When Al₅PBi₂Sb₂ in R3m is calculated with HSE06 hybrid DFT, the calculated minimum direct band gap is 0.409 eV.
We ran r2SCAN meta-GGA on Cd3BiI3 in Pm and found that its calculated minimum direct band gap is 0.535 eV.
We ran GW (G0W0 from PBEsol) on tetragonal TiPbO₃ in P4mm (under uniaxial strain of +2% in the [100] direction) and found that its calculated minimum direct band gap is 3.780 eV.
When InCdAgSe₃ in Cm is calculated with r2SCAN+D3(BJ)-ATM, the calculated minimum direct band gap is 0.218 eV.
We ran r2SCAN meta-GGA on CdPbSnSe3 in P3m1 and found that its calculated minimum direct band gap is 0.546 eV.
When Zn₃S₂Te in I4̄m2 ((001) plane strained biaxially by +3.6%) is calculated with r2SCANh, the calculated minimum direct band gap is 2.278 eV.
When HgAgNaGeSSe₃ in P1 ((010) plane strained biaxially by +1%) is calculated with r2SCAN+D3(BJ), the calculated minimum direct band gap is 0.705 eV.
When RbK2LaBr6 in R3 (-1% biaxial strain in the (0001) plane) is calculated with HSE06 hybrid DFT, the calculated minimum direct band gap is 5.816 eV.
We ran optB88-vdW on CdZn7S5Se3 in P3m1 and found that its calculated minimum direct band gap is 0.772 eV.
When Ga₄C₃ in R3̄m ((0001) plane strained biaxially by -0.8%) is calculated with HISS, the calculated minimum direct band gap is 2.947 eV, the energy relative to the unstrained structure is 2.271 meV per atom and the ⟨σ_∥⟩ (tension positive) is -3.831 GPa.
We ran HSE06 hybrid DFT on TaAlSr₂O₆ in C2/m and found that its calculated minimum direct band gap is 5.188 eV.
When Ga₃InPSb₃ in Pmm2 is calculated with GW (G0W0 from HSE06), the calculated minimum direct band gap is 0.718 eV.
When HgNa₂Cs₂P₂ in R3̄m is calculated with HSE06 hybrid DFT, the calculated minimum direct band gap is 1.539 eV.
When TiO2-II in Pbcn (+1.2% uniaxial strain along [010]) is calculated with HSE06 hybrid DFT, the calculated minimum direct band gap is 4.226 eV. Measurements on unstrained TiO2 (anatase, I41/amd) find a smallest direct gap of 3.5 eV.
When Ba₂HFI₂ in P4̄m2 (under uniaxial strain of +0.8% in the [110] direction) is calculated with DD-r2SCANH, the calculated minimum direct band gap is 5.630 eV.
We ran HISS+SOC on Hf₂SnSiO₈ in Cmmm (in the SnGe₂SiO₈ lattice) and found that its calculated minimum direct band gap is 5.130 eV.
When BiMg₂SbO₆ in R3̄ is calculated with HSE06 hybrid DFT, the calculated minimum direct band gap is 3.927 eV.
When zircon-type LuVO4 in I41/amd (+1% uniaxial strain along [110]) is calculated with mTASK, the calculated minimum direct band gap is 4.109 eV. As measured, unstrained LuVO4 (I41/amd) has a band gap of 3.79 eV (normal-incidence reflectance maximum).
We ran r2SCAN meta-GGA on CaBa₂Se₃ in P3̄m1 (in the Ba₂CaTe₃ lattice) and found that its calculated minimum direct band gap is 2.785 eV.
When AlIn₂ScN₄ in Amm2 is calculated with HSE06 hybrid DFT, the calculated minimum direct band gap is 2.352 eV.
When NaAgBr2 in R-3m is calculated with HSE06 hybrid DFT, the calculated minimum direct band gap is 3.653 eV.
When V₂Cu₂MgBaO₈ in P3̄ is calculated with HSE06 hybrid DFT, the calculated minimum direct band gap is 3.484 eV.
When cinnabar (HgS) (under uniaxial strain of -0.75% in the [0001] direction) is calculated with evGW0@r2SCAN, the calculated minimum direct band gap is 2.540 eV. In experiments on unstrained HgS (red HgS, P3121), the band gap is 2.1 eV.
We ran DFT-LDA on PbP₂Te₄ in R3̄m (in the PbAs₂Te₄ lattice) and found that its calculated minimum direct band gap is 0.447 eV.